Within DFT-HSE06, Mn₃GeTe₄ (I-42m) (remark: not the ground state) is found to have a calculated band gap of 0.91 eV.
Within DFT-r2SCAN, Cr₃Ge (Pm-3n) (-1.5% isotropic strain within the (111) plane) is found to have a volume of 11.5 Å³ per atom.
Within PET-OMat-S (machine-learned potential), Ta3Ru4Ti (I4/mmm) is found to have a formation energy of -0.42 eV per atom.
Within PET-OMAD-S (machine-learned potential), BaMg₂Au₂ (I4/mmm) is found to have a volume of 24.5 Å³ per atom.
ordered HfZrCSe₀.₅S₀.₅ (P3m1) (P3m1 ordering, 5% unlike pairs) was studied in rSCAN (remark: doubtful: it includes the strain energy of another functional's geometry), where its energy relative to the P-6m2 order with 32% unlike pairs equals 3.537 meV/atom.
Within AM05, KCdFBrCl (Cm) (remark: doubtful: it includes the strain energy of another functional's geometry) is found to have a formation energy of -1.82 eV per atom.
Hf₂Ti₂SnS₁₀ (C2/m) (+1.6% isotropic strain within the (100) plane) was studied in HSE06+D3(BJ), where its calculated smallest direct gap equals 1.550 eV.
Within HSE12s, Ti₅Ir₃ (Im-3m) is found to have a density of states within about 0.2 eV of the Fermi level of 0.696 states/eV per atom, a shear modulus (Hill average) of 74.47 GPa, a Young's modulus (Hill average) of 201.2 GPa, an elastic constant C11 of 306.3 GPa, an elastic constant C12 of 184.1 GPa and an elastic constant C44 of 85.00 GPa.
auric chloride (P2₁/c) (+1.5% isotropic strain within the (001) plane) was studied in evGW0@r2SCAN, where its onset of strong absorption (10 per μm) equals 3.927 eV, its reflectance at 589 nm equals 12.50 %, its refractive index at 589 nm equals 2.094, its extinction coefficient at 589 nm equals 0.000, its refractive index at 193 nm equals 2.326 and its extinction coefficient at 193 nm equals 1.500.
In₃GaN₃Sb (P3m1) ([0001] axis strained by +1.5%, remaining dimensions unchanged) was studied in r2SCAN+rVV10, where its density of states within about 0.2 eV of the Fermi level equals 0.166 states/eV per atom, its energy relative to the unstrained cell equals 0.619 meV/atom and its uniaxial stress, positive in tension equals 0.934 GPa.
Experiment gives Fe3S4 (C2/m) b = 3.42 Å (X-ray diffraction, on the paper's own axes). Experiment gives Fe3S4 (greigite, Fd-3m) a density of 4.079 g/cm³ (X-ray). Within DFT-PBEsol, triiron tetrasulfide (C2/m) is found to have a density of 5.593 g/cm³, a mean distance to the nearest neighbour of 2.193 Å, a lattice constant a of 10.84 Å, a lattice constant b of 3.273 Å, a lattice constant c of 5.522 Å and a β of the conventional cell of 116.3 °.
Co₆AgAl₂ (Fmmm) was studied in DFT-PBEsol, where its formation energy equals -0.08 eV per atom.
Within DFT-HSE06, CuSn₂ (Fm-3m) (at the lattice parameters of IrSn₂) is found to have a shear modulus (Hill average) of 12.84 GPa, a Young's modulus (Hill average) of 36.69 GPa, an elastic constant C11 of 131.5 GPa, an elastic constant C12 of 63.13 GPa, an elastic constant C44 of 5.72 GPa and a Poisson's ratio (Hill average) of 0.429.
Au₄In₃Sn₃Sb₂ (R3m) (+1% isotropic strain within the (0001) plane) was studied in DFT-HSE06, where its density of states within about 0.4 eV of the Fermi level equals 0.376 states/eV per atom.
LiCd₂InTe₄ (I-42m) was studied in PET-OMAD-S (machine-learned potential), where its lowest optical phonon at the zone centre (negative if imaginary) equals 38.37 cm⁻¹.
FeC4O4 (Ibam) (+2% uniaxial strain along [100]) was studied in r2SCAN+rVV10, where its mean transverse strain equals -0.270 %.
Within DFT-PBEsol, LiBaAgHfS₄ (P-42c) is found to have an onset of strong absorption (10 per μm) of 2.521 eV, a reflectance at 589 nm of 24.17 %, a refractive index at 589 nm of 2.929, an extinction coefficient at 589 nm of 0.112, a refractive index at 193 nm of 1.932 and an extinction coefficient at 193 nm of 1.514.
Within rSCAN, PbCrF₆ (R-3m) is found to have a net magnetic moment of 0.25 μB per atom.
PtCo₃Al₄ (P4/mmm) was studied in r2SCAN+rVV10, where its volume equals 12.0 Å³ per atom.
Within PBE0, Hg₃S₂Te (Cc) (ordered, space group Cc) (remark: doubtful: it includes the strain energy of another functional's geometry) is found to have an energy relative to the Imm2 order of -4.761 meV/atom.
CsCuC₂ (P4₂/mmc) was studied in evGW0@r2SCAN, where its calculated smallest direct gap equals 3.017 eV.
Within DFT-r2SCAN, Sc₅BiSe₄ (Immm) is found to have a density of states within about 0.2 eV of the Fermi level of 0.562 states/eV per atom.
Within DFT-r2SCAN, Cs₂H₂Te (C2/c) (-1% isotropic strain within the (010) plane) is found to have a calculated band gap of 3.09 eV.
Within rVV10, C₄H₁₂F₄O₂Se₂Sn₂ (P-1) (pressure: 1 GPa) is found to have a volume of 11.3 Å³ per atom.